DFT results

Calculations on Al2TeSe (R3m) with PET-MAD-S 1.6+D3(BJ) (machine-learned potential) yield a V/N of 28 Å³ per atom. Calculations on Ti2TaNbRu8Al4 (I4/mmm, #139) with DFT (PBEsol) yield a calculated band gap of 0.0 eV. With PBE0@PBE, we obtain for Ga2AlInO6 (R3, #146) a calculated band gap of 5.1 eV. Calculations on InGaS3 (Cc, #9) with DFT (PBE) yield a m_e* of 0.22 m₀. With vdW-DF, we obtain for PdNiSi2 (Pmn2_1, #31) an average DOS within approximately ±0.4 eV of the Fermi level of 0.287 states/eV per atom. With DFT-LDA, we obtain for Cl(S) in iron diindium tetrasulfide (I4_1/amd, #141) (1 out of 16) an average DOS within approximately ±0.4 eV of the Fermi level of 0.423 states/eV per atom, a spin polarisation in the vicinity of the Fermi level of -94.44 %, a cell spin magnetic moment of 15 Bohr magnetons and a largest local spin magnetic moment μ_spin of 3.107 Bohr magnetons. Calculations on a (010) film of Cd2SnO4 (about 10 Å thick, with Mg for the outermost Cd) with DFT (PBEsol) (remark: doubtful) yield a VBM depth below vacuum of 6.5 eV. Calculations on MnCoP (Pnma) with DFT (PBEsol) yield a V/N of 11 Å³ per atom. In the lab, it shows a volume of 11.64 Å³/atom (diffraction). With PET-OMat-S (machine-learned potential), we obtain for Sn(Ge) (6-fold site) in γ-trigermanium tetranitride (Fd-3m, #227) (1 out of 12) a substitution energy E_sub of 1.1 eV. Calculations on V(Se)^{×} in Hf2S3Se (P3m1, #156) (supercell of 24 atoms) with r2SCAN+D3(BJ)-ATM yield a cell spin magnetic moment of 0.000 Bohr magnetons and a largest local spin magnetic moment μ_spin of 0.000 Bohr magnetons. Calculations on AgInSn (Cm, #8) with DFT (PBE) yield a V/N of 24 Å³ per atom. Calculations on yttrium orthoniobate (P2/c, #13) with SCAN yield a m_e* of 2.03 m₀. With r2SCAN+D3(BJ), we obtain for a neutral Zn vacancy in InScZnO4 (R3m) (49-atom cell, from the pure elements) a ΔE_f of 6.6 eV. With vdW-DF-cx, we obtain for TiBr2Cl2 (P2, #3) a ΔH_mix relative to TiCl4 (P2/c) and TiBr4 (P2/c) of 3.319 meV atom⁻¹. Calculations on Cd substituting for In in InAs (I-4m2) (under -3% of biaxial strain in the (001) plane, 25% Cd) with DFT (PBEsol) yield an a-axis lattice constant of 4.175 Å, a lattice parameter c of 6.284 Å, a mean distance between the dopant and its 4 nearest neighbours of 2.599 Å and a change in average atomic volume of -0.070 %. Calculations on CdAg5In2 (I4/mmm, #139) with SevenNet-0 (machine-learned potential) (remark: doubtful: the cell and its end members may not have kept one structure) yield a ΔH_mix relative to Ag3In (Pm-3m) and Cd3In (Pm-3m) of -11.51 meV atom⁻¹.